## hexagonal diamond Si, +1.5% shear strain between [11-20] and [0001]
GFN1-xTB (tight binding) results
remark: doubtful
mean electron effective mass: 0.34 electron masses
expt.: unstrained Si (Fd-3m): electron mass = 0.26 mₑ (a conductivity mass)

## Rh3PO7 [R3m]
PBEsol results
remark: doubtful
formation energy: -1.0 eV per atom

## Cd2PtSSe2 [P-3m1]
WC results
reflectance at 589 nm: 44.55 %
refractive index at 589 nm: 3.491
extinction coefficient at 589 nm: 2.239
refractive index at 193 nm: 1.190
extinction coefficient at 193 nm: 1.730

## AuFe [Pm-3m, #221]
r2SCAN+SOC results
remark: not the ground state
net magnetic moment: 1.6 μB per atom

## AuFe4Ti5 [P4/mmm, #123]
SevenNet-0 (machine-learned potential) results
lowest optical phonon at the zone centre (negative if imaginary): 33.96 cm⁻¹

## AlPt2 [I4/mmm, #139]
LDA results
density of states within about 0.2 eV of the Fermi level: 0.350 states/eV per atom
mean Fermi velocity: 8.788 10⁵ m/s

## Pb3SnIn2Fe6 [Imm2, #44], at 3 GPa
PBEsol+DMFT results
remark: not the ground state
computed band gap: 0.0 eV

## CaB6 [Pm-3m, #221]
RPA@r2SCAN results
formation energy: -0.4 eV per atom
expt.: formation enthalpy = -28.6 kcal/mol (298 K)

## Ba2C2Cl [C2/c, #15]
SG4 results
remark: doubtful: it includes the strain energy of another functional's geometry
formation energy: -0.7 eV per atom

## Pb4Ni3Pt2 [P3m1, #156], -1.5% biaxial strain in the (0001) plane
MS-B86bl results
density of states within about 0.2 eV of the Fermi level: 0.511 states/eV per atom

## W2Ru5Al [Amm2], on the lattice of W2Ru5Co
r2SCAN+rVV10 results
density of states within about 0.2 eV of the Fermi level: 0.770 states/eV per atom

## Sn7Si2C3 [Cm, #8]
PBEsol results
formation energy: 0.6 eV per atom

## AgAlMo8Nb4Ti2 [C2/m, #12], +0.8% uniaxial strain along [100]
MACE-MPA-0 (machine-learned potential) results
energy relative to the unstrained cell: 0.432 meV/atom
uniaxial stress, positive in tension: 0.997 GPa

## K3BrI2 [Imm2]
r2SCAN results
formation energy: -1.8 eV per atom

## CdBe4Te5 [P3m1, #156]
HSE06 results
lattice constant a: 4.074 Å
lattice constant c: 34.24 Å
density: 5.306 g/cm³
mean distance to the nearest neighbour: 2.473 Å

## AlInNa2S4 [I-4, #82]
PBEsol results
elastic Debye temperature: 228.0 K